Simulation summary

1. Cs2Ba2AsSb (space group P4mm): DFT-r2SCAN volume per atom 49.5 Å³ per atom
2. lanthanum trialuminide (LaAl3) (space group Pm-3m): WC volume per atom 21.5 Å³ per atom
3. CFO3RbSr (space group P-6m2), +1% biaxial strain parallel to (10-10): DFT-r2SCAN volume per atom 16.8 Å³ per atom; vs experimental value: unstrained CFO3RbSr (P-6m2): volume = 16.65 Å³/atom (293 K, diffraction)
4. InGaAsBi (space group I212121): WC volume per atom 29.7 Å³ per atom
5. intermetallic TiMo5 (space group C2/m): EAM (force field) volume per atom 15.9 Å³ per atom
6. ordered Ga0.25Al0.75As0.5P0.25Sb0.25 (space group Pm), +0.5% biaxial strain parallel to (001): GFN1-xTB (tight binding) volume per atom 23.1 Å³ per atom
7. wurtzite BeSe (space group P63mc): DFT (LDA) volume per atom 16.5 Å³ per atom
8. intermetallic LiZrRuBi (space group F-43m): DFT-r2SCAN volume per atom 17.5 Å³ per atom
9. NaCd2GaSe4 (space group Pmn21): DFT-PBEsol volume per atom 27.6 Å³ per atom
10. Cd6HfO8 (space group Fm-3m): DFT (LDA) volume per atom 13.3 Å³ per atom
11. CoN (space group F-43m), -4.5% uniaxial strain along [110]: DFT-r2SCAN volume per atom 9.3 Å³ per atom
12. ordered Ge2.5Si1.5C (space group R3m): DFT-HSE06 volume per atom 17.4 Å³ per atom
13. Si2CSn (space group Fmm2): DFT-HSE06 volume per atom 18.5 Å³ per atom
14. ordered In0.75Ga0.25N (space group I-42m), +1% biaxial strain parallel to (001): DFT-r2SCAN volume per atom 14.6 Å³ per atom
15. AgAuCa2Te6Y2 (space group Amm2), +1% biaxial strain parallel to (001): DFT-r2SCAN volume per atom 30.0 Å³ per atom
16. FeRuPt2 (space group P4/mmm): DFT-PBEsol volume per atom 13.8 Å³ per atom
17. intermetallic Pt2Al (space group Cmc2_1): DFT-r2SCAN volume per atom 15.2 Å³ per atom
18. GeMgO8P2 (space group C2/m), uniaxial [001] strain of +1%: DFT (LDA) volume per atom 10.3 Å³ per atom
19. ordered Mg0.25Hg0.5Zn0.25Se (space group R3m): DFT-PBEsol volume per atom 26.5 Å³ per atom
20. Mo3Se7TaTe (space group P3m1), at 4.5 GPa: optB88-vdW volume per atom 20.7 Å³ per atom
21. intermetallic NiAuSn (space group I4/mmm), uniaxial [100] strain of -1.5%: SevenNet-0 (machine-learned potential) volume per atom 17.8 Å³ per atom
22. BiCd3ClI2 (space group Pm): r2SCAN+D4+SOC volume per atom 37.5 Å³ per atom
23. intermetallic BaMgIn3 (space group I-4m2), +0.5% biaxial strain parallel to (001): vdW-DF-C09 volume per atom 29.1 Å³ per atom
24. intermetallic Pt2Rh3Au4 (space group Fmm2): PET-OMat-S (machine-learned potential) volume per atom 16.1 Å³ per atom